Simulation summary

When nitratine (NaNO3) (ε_biax = +2.4% in the (0001) plane, all other strains zero) is calculated with GGA-PBEsol, the static relative permittivity is 5.7. In experiments on unstrained NaNO3 (R-3c), the static permittivity is 5.2 (293 K). We ran PBE+D3 on ordered Ga0.25Al0.75N (#215) (-0.8% (001) biaxial strain) and found that its calculated band gap Eg is 3.43 eV. When Ga0.25Al0.75N (alloy, P63mc) is measured, the band gap is 5.2 eV (film, doped, 295 K, photoluminescence).